DFT results

Calculations on tin(IV) oxide (SnO2) (space group P3221) with PET-MAD-S 1.6 (machine-learned potential) yield a volume per atom of 16.8 Å³/atom. Measurements on SnO2 (P42/mnm) find a volume of 11.91 Å³/atom (diffraction). With PET-MAD-S 1.6 (machine-learned potential), we obtain for platinum monogermanide (PtGe) (space group R-3m) (remark: doubtful: it relaxed to a cell whose proportions differ from the given one's by over 8%) a volume per atom of 22.8 Å³/atom. In experiments on PtGe (Pnma), the volume is 16.14 Å³/atom (diffraction).